[PET-MAD-S 1.6 (machine-learned potential)] monoclinic Cs2SiS4 (space group C2/m, No. 12): formation energy = -1.20 eV/atom
[revPBE] orthorhombic RuS2 (space group Pnnm, No. 58): volume = 15.9 Å³/atom; vs measured: RuS2 (Pa-3): volume = 14.72 Å³/atom (diffraction)